{"formula": "Zn₁₂GaAl₃Sb₈Te₁₀", "sg": "P1, No. 1", "xc": "DFT-r2SCAN", "E_f [eV atom⁻¹]": -0.4}
{"formula": "KSrGeNbO₆", "sg": "F4̄3m, No. 216", "xc": "DFT-r2SCAN", "E_f [eV atom⁻¹]": -2.6}
{"formula": "Co2NiPt", "sg": "P42/mmc", "xc": "DFT-r2SCAN", "E_f [eV atom⁻¹]": -0.1}
{"formula": "PdV₂Se₆", "sg": "C2/m, No. 12", "xc": "r2SCAN+rVV10", "E_f [eV atom⁻¹]": -0.6}
{"formula": "Ag3PSe4", "sg": "P-43m", "case": "no spin", "xc": "r2SCAN+rVV10", "E_f [eV atom⁻¹]": -0.1}
{"formula": "InGa₂N₃", "sg": "Cc, No. 9", "xc": "r2SCAN+rVV10", "E_f [eV atom⁻¹]": -0.5}
{"formula": "LuPO₄", "sg": "Cmcm, No. 63", "experiment": "LuPO4 (I41/amd): formation enthalpy -1956 kJ/mol (powder, 298.15 K, oxide-melt solution calorimetry)", "xc": "DFT-r2SCAN", "E_f [eV atom⁻¹]": -3.2}
{"formula": "SrCuAsH", "sg": "P4/nmm", "xc": "r2SCAN+rVV10", "E_f [eV atom⁻¹]": -0.7}